Simulation summary

* 4H-carborundum, (0001)-plane biaxial strain: +2.25%, cell clamped out of plane: vdW-DF-C09 calculated band gap Eg 2.04 eV [lab value: unstrained SiC (4H, P63mc): band gap = 3.27 eV (298 K)]
* orthorhombic nickel monogermanide (space group Pnma), ε_[100] = +0.8%, uniaxial: r2SCAN cell volume per atom 13.3 Å³/atom [lab value: unstrained NiGe (Pnma): volume = 13.40 Å³/atom (diffraction)]
* AuIn₄ intermetallic (space group Ccce): MACE-MPA-0 (machine-learned potential) shear modulus (VRH average) 6.91 GPa, VRH Young's modulus 19.67 GPa, Poisson's ratio (Hill) 0.423, speed of sound (longitudinal, polycrystalline) 2.464 km s⁻¹, polycrystalline transverse sound velocity 0.902 km s⁻¹, Debye temperature from elastic constants 103.4 K
* Hf₃TaTi₂N₆ (hafnium tantalum titanium nitride) (space group C2/m), -3% biaxial strain parallel to (001): r2SCAN D(E) averaged from about 0.4 eV below to about 0.4 eV above EF 0.377 states/eV per atom, strain energy per atom 39.11 meV per atom, mean biaxial stress (tension positive) -19.72 GPa
* HfTi2GeO8 (space group Pmmm): revTPSS (remark: doubtful: it includes the strain energy of another functional's geometry) formation energy per atom -2.75 eV/atom
* FeCo₂Pt intermetallic (space group Pmm2), ε_[010] = +2.4%, uniaxial: EAM (force field) strain energy per atom 5.197 meV per atom, uniaxial stress (tension positive) 5.878 GPa
* SnMg₄S₃Te₂ (space group I4mm): SevenNet-l3i5 (machine-learned potential) formation energy per atom -0.92 eV/atom
* LiMnVF₆ (lithium manganese vanadium fluoride) (space group P4₂nm), -0.75% biaxial strain parallel to (110): r2SCAN net magnetization 0.78 μ_B/atom
* ordered AlP₀.₅As₀.₅ (space group R3m), -0.5% biaxial strain parallel to (0001): GW (G₀W₀@PBE) calculated smallest direct gap 2.949 eV
* Nb₃Mo₃AgAl intermetallic (space group Pmm2): PET-OMat-S (machine-learned potential) incompressibility 169 GPa
* InAlO3 (space group R3), +2.25% biaxial strain in the (0001) plane, other dimensions held: GLLB-SC (remark: doubtful) reciprocal of the direction-averaged inverse hole effective mass 2.919 m₀
* Y2GaN3 (space group I4/mmm): WC cell volume per atom 13.2 Å³/atom
* VTaNbO6 (space group C2/m): SevenNet-0 (machine-learned potential) (remark: without LO-TO splitting) highest phonon wavenumber at q = 0 (without LO–TO splitting) 731 cm-1
* hexagonal lanthanum(III) oxide: MACE-MPA-0 (machine-learned potential) cell volume per atom 16.5 Å³/atom [lab value: La2O3 (Ia-3): volume = 18.62 Å³/atom (diffraction)]
* LaCeCu2Sn2 (space group P-3m1): PBE cell volume per atom 24.4 Å³/atom
* alpha-GeTe (space group R3m), at 6 GPa: PBEsol relative volume change -9.724 %
* ordered PtSi₀.₂₅Ge₀.₇₅ (space group Pm), +0.5% biaxial strain parallel to (010): PBEsol cell volume per atom 15.9 Å³/atom
* Y2GaVO7 (space group Cm), -2.25% uniaxial strain along [010]: LDA (remark: doubtful) reciprocal of the direction-averaged inverse hole effective mass 4.091 m₀
* SnV3O4F6 (space group Fm-3m): PBE+U cell volume per atom 10.1 Å³/atom
* CuPt-ordered GaAlAs2 (space group R3m): r2SCAN reciprocal of the direction-averaged inverse hole effective mass 0.180 m₀
* Fe₃CoNi₂ intermetallic (space group C2/m), ε_[001] = -1%, uniaxial: PET-OMat-S (machine-learned potential) cell volume per atom 11.2 Å³/atom
* Ga3AlAs4 (space group Pm), +1% biaxial strain in the (001) plane: GFN1-xTB (tight binding) cell volume per atom 23.8 Å³/atom
* Mo₃WS₆Se₂ (space group Pm), ε_[010] = +1%, uniaxial: WC calculated smallest direct gap 1.407 eV
* C (space group Fd-3m): r2SCAN calculated band gap Eg 4.36 eV [lab value: band gap = 5.4 eV (diamond, 300 K)]
* LiC (lithium carbide) (space group I4₁/acd): MACE-MPA-0 (machine-learned potential) cell volume per atom 11.8 Å³/atom [lab value: LiC (Immm): volume = 11.99 Å³/atom (diffraction)]
* Ga₃InSe₃S (space group P3m1), strained +1.5% in shear between [112̄0] and [0001]: PET-OMat-S+D3(BJ) (machine-learned potential) strain energy per atom 0.163 meV per atom, shear stress σs 0.144 GPa
* In₅N₂P₂As (space group I4̄m2), +1% biaxial strain parallel to (001): PBEsol strain perpendicular to the (001) plane -1.291 %
* TiMo₃Ge₈ (titanium molybdenum germanide) (space group Pm), ε_[100] = -3%, uniaxial: PET-OMAD-S (machine-learned potential) strain energy per atom 9.279 meV per atom, uniaxial stress (tension positive) -6.418 GPa
* delafossite copper scandium oxide (space group R3̄m): WC (remark: doubtful) reciprocal of the direction-averaged inverse hole effective mass 0.905 m₀
* bismuth(III) telluride, nanosheet: PW91 ionisation energy 5.44 eV
* cubic potassium silicofluoride, +1% biaxial strain parallel to (001): PBE lowest Γ-point phonon frequency excluding acoustic modes (imaginary reported as negative) 10.98 cm-1, orientationally averaged electronic relative permittivity εr,∞ 1.844, direction-averaged n(0) 1.358, ne − no -0.001 [lab value: unstrained K2SiF6 (Fm-3m): refractive index = 1.34 (at 589 nm)]
* cubic potassium tantalum oxide, -3.6% biaxial strain parallel to (001): SCAN me* 0.40 m₀ [lab value: unstrained KTaO3 (perovskite, Pm-3m): electron mass = 0.8 m_e (density-of-states, Seebeck coefficient)]